compound, space group, case, functional, result, measured
GaInAsBi, P3m1, on the lattice of GaInAsSb, LDA, min. optical phonon freq. at Γ (imag. as negative) 26.36 cm^-1, -
14H-SiC, -, under 5 GPa, CHGNet 0.3.0 (machine-learned potential), volume 10.2 A^3/atom, SiC (P3m1) at ambient pressure: volume 10.35 Å³/atom (diffraction)